Computed values

| Crystal | Symmetry | Case | Method | Remark | Highest optical phonon frequency at Γ [cm-1] | lab value |
|---|---|---|---|---|---|---|
| triclinic magnesium pyrovanadate (Mg₂V₂O₇) | P1̄ | -1% isotropic strain within the (010) plane | r²SCAN | without LO-TO splitting | 1047 | - |
| hexagonal vanadium(III) nitride (VN) | P6̄2m | - | GFN1-xTB (tight binding) | without LO-TO splitting | 550 | - |
| Ti3Pt | Pm-3n | at 4.5 GPa | MEAM (force field) | without LO-TO splitting | 385 | - |
| cubic ScAlF₆ | Fm3̄m | lattice parameters set to YAlF₆ values | GGA-PBEsol | without LO-TO splitting | 549 | - |
| tetragonal Pb₇SnS₈ | P4/mmm | - | GGA-PBEsol | without LO-TO splitting | 217 | - |
| Ba2LaTaO6 | R-3 | +2.4% uniaxial strain along [1-100], other dimensions held | MACE-MPA-0 (machine-learned potential) | without LO-TO splitting | 718 | - |
| hexagonal Zr₃PtCu₂Al₃ | P6̄2m | - | GGA-PBEsol | without LO-TO splitting | 356 | - |
| orthorhombic VCr₃B₂ | Fmm2 | uniaxial [001] strain of -0.8% | PET-OMat-S (machine-learned potential) | without LO-TO splitting | 638 | - |
| orthorhombic GaBiSe₄ | Cmmm | - | HSE | doubtful: it relaxed to a cell whose proportions differ from the given one's by over 8%; without LO-TO splitting | 207 | - |
| cubic krypton (Kr) | Pm3̄n | under 1.5 GPa | HSE06+D3 | without LO-TO splitting | 108 | - |
| MgO | P3m1 | +2.4% shear strain between [1-100] and [11-20] | r²SCAN | without LO-TO splitting | 685 | unstrained MgO (rocksalt, Fm-3m): highest zone-centre phonon 396 cm⁻¹ (single crystal, 300 K, infrared spectroscopic ellipsometry) |
| monoclinic InGaBr₆ | C2 | - | rVV10 | without LO-TO splitting | 203 | - |
| orthorhombic TaNb₃Ni₂ | Amm2 | - | r²SCAN | without LO-TO splitting | 255 | - |
| orthorhombic TiZnSi | Cmcm | - | PET-OMAD-S (machine-learned potential) | without LO-TO splitting | 404 | - |
| W2P3 | P-6m2 | - | MACE-MPA-0 (machine-learned potential) | without LO-TO splitting | 471 | - |
| tetragonal Ga₅As₄Sb | I4̄m2 | - | r²SCAN | without LO-TO splitting | 272 | - |
| tetragonal TaNbCu₃Ag₃ | P4mm | - | r²SCAN | without LO-TO splitting | 231 | - |
| tetragonal AgCuNiSnTe₄ | I4̄ | - | GGA-PBEsol | without LO-TO splitting | 231 | - |
| rhombohedral Al₂In₃P₄Sb | R3m | - | GGA-PBEsol | without LO-TO splitting | 415 | - |
| FrCs3I4 | Cmmm | - | PET-MAD-S 1.6 (machine-learned potential) | without LO-TO splitting | 61 | - |
| monoclinic Pb₃Sn₂CdTe₆ | C2/m | - | GGA-PBEsol | without LO-TO splitting | 113 | - |
| Cd6Te5Se | Cm | +2.25% biaxial strain in the (010) plane | HSE | without LO-TO splitting | 162 | - |
| monoclinic Al₂B₂AsBi₃ | C2 | - | r²SCAN | without LO-TO splitting | 538 | - |
| BaSr2CaO4 | Cmmm | -0.8% biaxial strain in the (001) plane | GGA-PBEsol | without LO-TO splitting | 432 | - |